{"formula": "Ca6Y2O9", "sg": "P-3m1", "xc": "DFT-r2SCAN", "total magnetic moment per atom [Bohr magnetons per atom]": 0.00}
{"formula": "GaZr3N", "sg": "Cmcm", "xc": "DFT-r2SCAN", "total magnetic moment per atom [Bohr magnetons per atom]": 0.00}
{"formula": "InSc3O6", "sg": "Ia-3", "xc": "DFT-HSE06", "total magnetic moment per atom [Bohr magnetons per atom]": 0.00}
{"formula": "PdCo", "sg": "P4/nmm", "observed": "PdCo (alloy, Fm-3m): saturation moment per atom = 1.165 μB (magnetic induction)", "xc": "DFT-r2SCAN", "total magnetic moment per atom [Bohr magnetons per atom]": 1.11}
{"formula": "Ga3Ni5Ba", "sg": "P4/mbm", "xc": "DFT-r2SCAN", "total magnetic moment per atom [Bohr magnetons per atom]": 0.00}
{"formula": "Hf8BaC4O8", "sg": "P-3m1", "xc": "DFT-r2SCAN", "total magnetic moment per atom [Bohr magnetons per atom]": 0.00}
{"formula": "Sc29Y2BaS32", "sg": "P4/mmm", "xc": "DFT-r2SCAN", "total magnetic moment per atom [Bohr magnetons per atom]": 0.00}
{"formula": "MgSmGe", "sg": "I4/mmm", "xc": "DFT-r2SCAN", "remark": "4f moments left out", "total magnetic moment per atom [Bohr magnetons per atom]": 0.00}
{"formula": "SnBeP2", "sg": "I-42d", "xc": "DFT-r2SCAN", "total magnetic moment per atom [Bohr magnetons per atom]": 0.00}
{"formula": "In2Ag3Mn", "sg": "Pm", "xc": "DFT-r2SCAN", "total magnetic moment per atom [Bohr magnetons per atom]": 0.00}
{"formula": "TiGeTe", "sg": "P4/nmm", "xc": "DFT-r2SCAN", "total magnetic moment per atom [Bohr magnetons per atom]": 0.00}
{"formula": "Mg3Ag2Si2", "sg": "I-42d", "xc": "r2SCAN+rVV10", "total magnetic moment per atom [Bohr magnetons per atom]": 0.00}
{"formula": "AlGaK2O4", "sg": "C2", "xc": "DFT-r2SCAN", "total magnetic moment per atom [Bohr magnetons per atom]": 0.00}
{"formula": "TiCd2O4", "sg": "Fd-3m", "xc": "DFT-r2SCAN", "total magnetic moment per atom [Bohr magnetons per atom]": 0.00}
{"formula": "Na2Hf3N4", "sg": "R-3m", "xc": "DFT-PBEsol", "total magnetic moment per atom [Bohr magnetons per atom]": 0.00}
{"formula": "W2PdN3", "sg": "P-6m2", "xc": "DFT-r2SCAN", "total magnetic moment per atom [Bohr magnetons per atom]": 0.00}